Calculated properties

| Formula | Symmetry | Case | Method | Remark | Result | experimental value |
|---|---|---|---|---|---|---|
| In | Im-3m | (111) surface, 8.6 Å film | PBEsol | - | surface energy 0.46 J/m² | In (I4/mmm): mean surface energy = 0.63 J/m² (generally measured just below the melting point) |
| CSi₁₁ | Pmm2, No. 25 | - | r2SCAN | - | theoretical band gap 0.00 eV | - |
| Sc | Fm-3m | - | LDA | - | density of states within about 0.4 eV of the Fermi level 1.678 states/eV per atom; shear modulus (Hill average) 27.76 GPa; Young's modulus (Hill average) 71.98 GPa; elastic constant C11 79.90 GPa; elastic constant C12 48.52 GPa; elastic constant C44 40.66 GPa | Sc (P63/mmc): shear modulus = 29.1 GPa (CRC handbook value); Sc (α, hcp, P63/mmc): Young's modulus = 75.2 GPa (300 K) |
| rocksalt nickel(II) oxide | - | - | PBEsol | not the ground state; doubtful | magnetic moment 0.57 μB per atom | - |
| InBr3 | - | sheet | PBEsol | - | highest zone-centre vibration of the computed cell 220.9 cm⁻¹ | - |
| W-Ru compound WRu | R3̄m, No. 166 | (112̄0) slab, 4.1 Å film | r2SCAN+SOC | doubtful: it includes the strain energy of another functional's geometry | surface energy 2.89 J/m² | - |
| tungsten titanium oxide WTiO₄ | Pmn2₁, No. 31 | (100) slab, 5.7 Å film | r2SCAN | - | ionization energy 4.19 eV | - |
| niobium molybdenum selenide NbMoSe₄ | P6̄m2, No. 187 | Nb_Mo⁰, 24-atom cell, from the pure elements | PBEsol | doubtful: it includes the strain energy of another functional's geometry | formation energy -0.60 eV | - |